DFT results

compound; symmetry; method; remark; result; experimental value
Li-Pt-Be compound LiPt2Be; Fm-3m, cubic; r2SCAN; -; net magnetic moment 0.00 μB per atom; -
Nb3CS2; R-3m; r2SCAN; -; formation energy -0.98 eV per atom; -
thorium germanate (ThGeO4); P-43m, cubic; r2SCAN; without LO-TO splitting; highest zone-center phonon frequency 916 cm⁻¹; -
BiTaO4; C2/c; r2SCAN; -; bulk modulus 144 GPa; -
delafossite CuScO2; R-3m; r2SCAN; -; volume 12.7 Å³ per atom; volume 12.75 Å³/atom (diffraction)
Cs2SnVBr6; Fm-3m; r²SCAN+U+rVV10; -; formation energy -1.45 eV per atom; -
Sn2SiF8; C2; r²SCAN+rVV10; -; "density 4.63 g/cm³; energy above competing phases -10 meV/atom; cohesive energy 4.60 eV/atom"; -
NiAs-type barium oxide; -; r2SCAN; -; "hole mass in the heaviest direction 1.80 mₑ; holes' distance to the next band at their edge 0.92 eV; electrons' least distance to the next band, among the states near their edge 2.28 eV; holes' least distance to the next band, among the states near their edge 0.00 eV; distance from the electrons' edge to the other spin's 0.00 eV; distance from the holes' edge to the other spin's 0.00 eV"; -
Li-Pt-Ga compound LiPt4Ga8; Pm-3m, cubic; r2SCAN; -; volume 16.4 Å³ per atom; -
NaBP2O7; P2/c; r²SCAN+rVV10; -; "lowest optical vibration at Γ -35 cm⁻¹; highest vibration at Γ, with the longitudinal shift 1325 cm⁻¹"; -
Fe-Zn-Al compound Fe3ZnAl2; C2/m, monoclinic; r2SCAN; -; "spin polarisation of the current 0.0 %; lowest plasma frequency of any direction 3.21 eV; highest plasma frequency of any direction 3.95 eV; resistivity times mean free path 15.1 10⁻¹⁶ Ω m²; resistivity times mean free path, along the best axis 13.4 10⁻¹⁶ Ω m²; resistivity times mean free path, along the worst axis 19.4 10⁻¹⁶ Ω m²"; -
Hf3NbC4; Pm-3m; PBEsol with the coupling to phonons; -; Sommerfeld coefficient γ 5.71 mJ/(mol K²); -
RbGeIO6; P312, trigonal; HSE06; -; "computed least direct gap 4.72 eV; computed band gap with spin-orbit coupling 4.62 eV"; -
Ge2As2Te5; P-3m1, trigonal; r2SCAN; -; "computed Kane energy of the transition across the least direct gap 6.22 eV; computed height of the onset of absorption above the band gap 0.19 eV"; -
ordered K0.4Na0.6AuH3; Fmmm, orthorhombic; r2SCAN; -; computed band gap 1.09 eV; -
KMoO2N; Cm, monoclinic; r2SCAN; -; computed least direct gap 1.69 eV; -
lithium scandium telluride (LiScTe2); P3m1, trigonal; r²SCAN+rVV10; -; "lowest optical vibration at Γ 81 cm⁻¹; highest vibration at Γ, with the longitudinal shift 391 cm⁻¹"; -
CoZrTa3Se4; Pbam; r2SCAN; -; "largest atomic moment 0.46 μB; magnetisation 0.00 T; size of the spin polarisation at Fermi level 0.0 %; lead of parallel spins over the best other order -12 meV per magnetic atom"; -
ordered NaBa0.75Sr0.25H3; Pm, monoclinic; r2SCAN; -; static dielectric constant 12.3; -
Ba2Pt3O8; R-3m; r2SCAN; -; computed least direct gap 0.69 eV; -
AgSnSbSe3; Pmn2_1, orthorhombic; r2SCAN; -; net magnetic moment 0.00 μB per atom; -
matlockite (lead chlorofluoride); P4/nmm, tetragonal; r2SCAN; -; "density 7.09 g/cm³; energy above competing phases -42 meV/atom; cohesive energy 3.70 eV/atom"; density 7.05 g/cm³ (tetragonal, 298 K)
barium platinum hydride (BaPtH4); Immm, orthorhombic; HSE06; -; computed band gap 2.85 eV; -
LuGeF7; P2_12_12_1, orthorhombic; HSE06; -; computed band gap 8.27 eV; -
Cs2CaGeBr6; R-3, rhombohedral; at 0 K, the Pockels tensor; -; "largest clamped Pockels coefficient r 0.00 pm/V; clamped n³r over the permittivity along the field in the best direction 0.00 pm/V; largest clamped n³r 0.00 pm/V"; -
NaOH; P21; r2SCAN; -; formation energy -1.44 eV per atom; NaOH (Cmcm): formation enthalpy -425.8 kJ/mol (298 K)
Na2SrZrF8; I422; r2SCAN; -; formation energy -3.77 eV per atom; -
barium palladium antimonide (BaPdSb2); Cmcm, orthorhombic; anisotropic Eliashberg theory in PBEsol; -; superconducting temperature by anisotropic Eliashberg theory 0.0 K; -
Li11Ta3O9F4; Cm, monoclinic; r²SCAN+rVV10 with independent particles and HSE06's gap; -; "electronic permittivity by independent particles 3.97; Abbe number 14.9; spread of the onset of absorption between polarisations 2.54 eV; limiting solar efficiency of a film 500 nm thick 2.5 %"; -
rubidium hydrogen selenide (RbHSe); P2_1/m, monoclinic; r²SCAN+rVV10; -; computed least direct gap 3.12 eV; -
Sr-Ni-Ga compound SrNiGa3; Cmcm, orthorhombic; r2SCAN; -; net magnetic moment 0.00 μB per atom; -
ordered Rb0.5K0.5TaO3; Cm, monoclinic; DD-r²SCANH with spin-orbit coupling; -; excess of the least direct gap over the band gap by DD-r2SCANH 0.35 eV; -